{"formula": "GeIBr2", "sg": "C2/m, monoclinic", "xc": "GW (G0W0@r2SCAN)", "calculated smallest direct gap [eV]": 4.911}
{"formula": "SrCu2O4", "sg": "I4_1/a, tetragonal", "case": "+1.2% shear strain between [110] and [001]", "xc": "HSE06", "calculated smallest direct gap [eV]": 2.249}
{"formula": "BeHgZnCdS4", "sg": "Cm", "xc": "DD-RSH-CAM", "calculated smallest direct gap [eV]": 2.602}
{"formula": "elemental nitrogen", "sg": "C2/c, monoclinic", "case": "at 6 GPa", "xc": "HSE06+D3", "calculated smallest direct gap [eV]": 9.004, "hole conductivity effective mass (directional harmonic mean) [mₑ]": 3.120, "measured": "N2 (Pa-3): optical gap = 8.5 eV (film, 6 K, VUV absorption)"}
{"formula": "W3MoO12", "sg": "I4mm, tetragonal", "case": "at 9 GPa", "xc": "evGW@r2SCAN", "calculated smallest direct gap [eV]": 1.494}
{"formula": "Na2MgGeS4", "sg": "I-42m", "xc": "DSH", "calculated smallest direct gap [eV]": 4.410}
{"formula": "CsNaCd2P2", "sg": "P4mm, tetragonal", "xc": "PBEsol+SOC", "calculated smallest direct gap [eV]": 0.226}
{"formula": "K2Li2HfS4", "sg": "C2/m", "case": "+1.12% shear strain between [010] and [001]", "xc": "HSE06", "calculated smallest direct gap [eV]": 2.456, "strain energy per atom [meV per atom]": 0.120, "tangential stress [GPa]": 0.160}
{"formula": "SrMoSe4", "sg": "I4_1/amd, tetragonal", "xc": "B3PW91", "calculated smallest direct gap [eV]": 1.741}
{"formula": "titania-II", "sg": "Pbcn, orthorhombic", "xc": "LAK", "calculated smallest direct gap [eV]": 3.156, "measured": "TiO2 (anatase, I41/amd): smallest direct gap = 3.98 eV (experiment quoted from earlier work)"}
{"formula": "Sr2SeI2", "sg": "R-3m, rhombohedral", "xc": "BEEF-vdW", "calculated smallest direct gap [eV]": 3.508}
{"formula": "PbGe2Si5", "sg": "Pmm2, orthorhombic", "case": "+2.4% uniaxial strain along [001], other dimensions held", "xc": "r²SCAN", "remark": "doubtful: the gap is so narrow that the bands may be crossed or inverted", "calculated smallest direct gap [eV]": 0.457}
{"formula": "Rb2KAg3Sb2", "sg": "R-3m, rhombohedral", "xc": "GW (G0W0@r2SCAN)", "calculated smallest direct gap [eV]": 2.022}
{"formula": "PdPbF6", "sg": "R-3m, rhombohedral", "xc": "r2SCANh", "calculated smallest direct gap [eV]": 3.243}
{"formula": "Ti2P2O9", "sg": "P2_1/c, monoclinic", "xc": "DD-RSH-CAM", "calculated smallest direct gap [eV]": 7.437}
{"formula": "Zn4STe3", "sg": "R3m, rhombohedral", "xc": "HSE06", "calculated smallest direct gap [eV]": 1.429}
{"formula": "C10H24P2O4", "sg": "C2/m", "case": "at 2 GPa", "xc": "rev-vdW-DF2", "calculated smallest direct gap [eV]": 3.441}
{"formula": "TiSi2O6", "sg": "C2, monoclinic", "case": "+5.4% shear strain between [001] and [010]", "xc": "HSE06", "calculated smallest direct gap [eV]": 6.130}
{"formula": "coesite (silicon dioxide)", "case": "+1.6% biaxial strain in the (010) plane", "xc": "r²SCAN", "calculated smallest direct gap [eV]": 6.506, "measured": "unstrained SiO2 (P42/mnm): optical gap = 8.75 eV (single crystal, 290 K, optical absorption threshold)"}
{"formula": "C5H8F4N2O", "sg": "C2/c, monoclinic", "case": "at 1.5 GPa", "xc": "HSE06+D3(BJ)", "calculated smallest direct gap [eV]": 6.410}
{"formula": "Sr3SnF2", "sg": "Cmcm", "case": "at 1 GPa", "xc": "HSE06", "calculated smallest direct gap [eV]": 1.514, "median optical transition energy [eV]": 2.690}
{"formula": "SnSiO4", "sg": "P312, trigonal", "case": "+1.5% biaxial strain in the (0001) plane", "xc": "HSE06", "calculated smallest direct gap [eV]": 3.870}
{"formula": "α-Zn3P2", "sg": "P42/nmc", "case": "-2% biaxial strain in the (001) plane", "xc": "revPBE0", "calculated smallest direct gap [eV]": 1.794, "measured": "unstrained Zn3P2 (P42/nmc): band gap = 1.5 eV"}
{"formula": "RbLiZnTe2", "sg": "I-4m2, tetragonal", "case": "on the lattice of KLiZnTe2", "xc": "PBEsol", "calculated smallest direct gap [eV]": 1.639}
{"formula": "Rb4K8SbAsBi2", "sg": "Imm2", "case": "at 4 GPa", "xc": "PBE0", "calculated smallest direct gap [eV]": 1.654}
{"formula": "Na2SnCl4", "sg": "Cmmm, orthorhombic", "xc": "DD-RSH-CAM", "calculated smallest direct gap [eV]": 5.257}
{"formula": "C9H8ClNO3", "sg": "P-1, triclinic", "case": "at 1.5 GPa", "xc": "HSE06+D3", "calculated smallest direct gap [eV]": 4.291}
{"formula": "Ca3SnF2", "sg": "Cmcm, orthorhombic", "xc": "N12-SX", "calculated smallest direct gap [eV]": 1.335}
{"formula": "C3H6N8O", "sg": "P21/c", "xc": "OFR2", "calculated smallest direct gap [eV]": 3.256}
{"formula": "Cu2GaAlSe4", "sg": "Aem2, orthorhombic", "case": "on the lattice of Cu2InAlSe4", "xc": "HSE06", "calculated smallest direct gap [eV]": 0.677}
{"formula": "Ca2HgO2Br2", "sg": "C2/m", "xc": "r²SCAN", "calculated smallest direct gap [eV]": 3.834}
{"formula": "CdGe2O2Cl2", "sg": "C2/m, monoclinic", "case": "on the lattice of CdSn2O2Cl2", "xc": "rev-vdW-DF2", "calculated smallest direct gap [eV]": 2.418}